* Al2AgCu5 (P4/mmm): HISS+SOC near-Fermi-level density of states (DOS, window half-width ≈ 0.2 eV) 0.221 states/eV per atom
* GaAl2As3 (I-4m2), +2% [001] uniaxial strain: PBE0 calculated band gap 2.68 eV
* MgZn4S3Se2 (R3m), +3.6% [1-100] uniaxial strain: OFR2 calculated band gap 1.62 eV
* Ag2ZrSeTe2 (Cmc21): PET-OMat-S (machine-learned potential) (remark: without LO-TO splitting) maximum zone-center phonon frequency (no LO-TO splitting) 251 cm⁻¹
* PtPb2 (Fm-3m): SCAN near-Fermi-level density of states (DOS, window half-width ≈ 0.2 eV) 0.445 states/eV per atom, Fermi-surface average of vF 9.044 10⁵ m/s
* SeS (P1), +1.5% biaxial strain in the (010) plane: r2SCAN+D3(BJ) (remark: doubtful: it relaxed to a cell whose proportions differ from the given one's by over 8%; without LO-TO splitting) maximum zone-center phonon frequency (no LO-TO splitting) 433 cm⁻¹
* YRu2B2 (I4/mmm): MS1 formation energy from the elements -0.44 eV per atom
* MgCd3S2Se2 (R3m), at 6 GPa: r2SCAN meta-GGA (remark: without LO-TO splitting) maximum zone-center phonon frequency (no LO-TO splitting) 355 cm⁻¹
* thallium hexafluorophosphate (R-3m), (0001)-plane biaxial strain: +0.8%: DD-r2SCANH calculated band gap 9.75 eV
* TiTa2Nb5 (I4/mmm), constrained to the TiTa2W5 lattice: r2SCAN+SOC near-Fermi-level density of states (DOS, window half-width ≈ 0.2 eV) 1.350 states/eV per atom
* Sc2N (P63mc), (11-20)-plane biaxial strain: +2.4%: HSE06 hybrid DFT (remark: without LO-TO splitting) maximum zone-center phonon frequency (no LO-TO splitting) 457 cm⁻¹
* Mo3CP2 (R32): r2SCAN meta-GGA bulk modulus 259 GPa
* wurtzite MgSe (P63mc): DFT-LDA cell volume per atom 25.8 Å^3/atom
* CSi5 (I-4m2): v2-sregTM near-Fermi-level density of states (DOS, window half-width ≈ 0.2 eV) 0.043 states/eV per atom
* TaMo5 (Cmmm), at 5 GPa: DFT (PBEsol) cell volume per atom 15.4 Å^3/atom
* Ag2CuAsTe4 (I-4): HISS (remark: doubtful) calculated direct band gap 0.566 eV
* HfNbMo2 (Fm-3m): r2SCAN meta-GGA EPC constant λ 0.761, electronic mean free path ℓ at 300 K 4.707 nm
* indium antimonide (I4/m): DFT-LDA near-Fermi-level density of states (DOS, window half-width ≈ 0.2 eV) 0.494 states/eV per atom
* CaWS4 (I41/a): DSH calculated band gap 2.01 eV
* CsGdS2 (P63/mmc): MS-B86bl cell volume per atom 30.6 Å^3/atom [measured: volume 29.35 Å³/atom (293 K, diffraction)]
* GaIn2B2As5 (Cm): r2SCAN meta-GGA (remark: doubtful) electron effective mass m* 0.24 mₑ
* Pb4C3Ge (I-42m): TPSS (remark: doubtful: it includes the strain energy of another functional's geometry) formation energy from the elements 1.24 eV per atom
* MgAgAs-type TiPtGe, (110)-plane biaxial strain: +3%: DFT (PBEsol) calculated direct band gap 1.365 eV
* scandium(III) selenide (Pnma): r2SCAN+D3(BJ)-ATM cell volume per atom 21.3 Å^3/atom
* KBaHf2O6 (Fm-3m): GAM near-Fermi-level density of states (DOS, window half-width ≈ 0.2 eV) 0.609 states/eV per atom
* TaPdSi (Pnma): PET-OMAD-S (machine-learned potential) (remark: without LO-TO splitting) maximum zone-center phonon frequency (no LO-TO splitting) 392 cm⁻¹
* Sc3GaO6 (R-3): r2SCAN+D3(BJ) cell volume per atom 11.3 Å^3/atom
* W3Mo (Pm-3n): DFT (PBEsol) bulk modulus 309 GPa
* L12 Mn3Ge (Pm-3m), +2% biaxial strain in the (001) plane: PET-OMat-S (machine-learned potential) cell volume per atom 12.3 Å^3/atom
* NbSi (Cmcm): PET-OMAD-S (machine-learned potential) bulk modulus 170 GPa
* potassium niobate (R-3): HSE03 calculated direct band gap 5.334 eV
* Ba2AgCuTe2F2 (P-4m2), at 3 GPa: SevenNet-l3i5 (machine-learned potential) cell volume per atom 23.1 Å^3/atom